DFT results

Within HSE06 hybrid DFT, a sheet of MnBi2Te4 is found to have an ionization potential (IP) of 5.15 eV.

Within DFT (PBE), C1 Ge2 Si3 (space group P3m1) (remark: doubtful) is found to have a mean density of states in a window of roughly ±0.2 eV centred on EF of 0.131 states/eV per atom.

Within r2SCAN meta-GGA, calcite-type InBO₃ (-4.5% biaxial strain in the (10-10) plane, other dimensions held) is found to have a mean NN distance of 1.504 Å, a minimum first-shell distance around O of 1.356 Å and a largest O–ligand distance in the first coordination shell of 1.361 Å.

Within PET-OMat-S (machine-learned potential), matlockite-type SmOCl (+0.8% biaxial strain in the (110) plane) is found to have a V/N of 18.4 Å^3/atom. Experimentally, unstrained SmOCl (P4/nmm) has a volume of 17.76 Å³/atom (diffraction).

Within SevenNet-l3i5 (machine-learned potential), Au (space group Fm-3m) is found to have a polycrystalline shear modulus in the Voigt-Reuss-Hill approximation of 9.85 GPa, an isotropic Young's modulus in the Voigt–Reuss–Hill (VRH) scheme of 28.88 GPa, an elastic modulus C11 of 154.2 GPa, an elastic modulus C12 of 131.5 GPa, an elastic modulus C44 of 8.96 GPa and a Poisson's ratio from the Hill-averaged bulk and shear moduli of 0.465. When it is measured, the shear modulus is 27 GPa, the Young's modulus is 78 GPa (fcc), the C11 is 191 GPa (fcc), the C12 is 163 GPa (single crystal, 300 K), the C44 is 42.3 GPa (single crystal, 298 K) and the Poisson's ratio is 0.42 (fcc).

Within PBE+D3(BJ), O2 Sn1 Zn1 (space group P4mm) is found to have a formation energy from the elements of -1.15 eV/atom.

Cd3 O8 Sc2 Sn1 (space group Cm) was studied in SevenNet-0+D3(BJ) (machine-learned potential), where its V/N equals 14.1 Å^3/atom.

ordered TiGa₀.₅Al₀.₅ (space group Cmmm) (+1.5% biaxial strain in the (100) plane, other dimensions held) was studied in r2SCAN meta-GGA, where its mean density of states in a window of roughly ±0.2 eV centred on EF equals 0.729 states/eV per atom and its average electron speed at the Fermi level equals 3.686 10⁵ m/s.

Al1 In1 O3 (space group R32) (-0.5% biaxial strain in the (0001) plane) was studied in r2SCAN meta-GGA, where its conduction-band effective mass equals 0.29 m_0.

ordered GeZr₀.₅Ti₀.₅O₃ (space group I4mm) was studied in r²SCAN+rVV10 (remark: without LO-TO splitting), where its highest Γ-point phonon frequency equals 864 1/cm.

Within PW91, ordered GeS₀.₃₇₅Se₀.₆₂₅ (space group C2/m) is found to have a formation energy from the elements of -0.28 eV/atom.

Within MACE-MPA-0 (machine-learned potential), Li2 O6 Os1 Pt1 (space group R3̄) (remark: without LO-TO splitting) is found to have a highest Γ-point phonon frequency of 653 1/cm.

Within DFT (PBEsol), Au1 Bi1 Te2 (space group P3m1) is found to have a mean density of states in a window of roughly ±0.2 eV centred on EF of 0.295 states/eV per atom and an average electron speed at the Fermi level of 4.578 10⁵ m/s.

InAlSb2 (space group P3m1) was studied in r2SCAN meta-GGA, where its V/N equals 32.3 Å^3/atom.

Au4 In3 Sn1 (space group Pmm2) (+1.5% biaxial strain in the (010) plane) was studied in DFT (PBE), where its largest Sn–ligand distance in the first coordination shell equals 3.221 Å.

Cd2PI (space group R3m) was studied in r²SCAN+rVV10, where its theoretical direct gap Eg,dir equals 0.410 eV.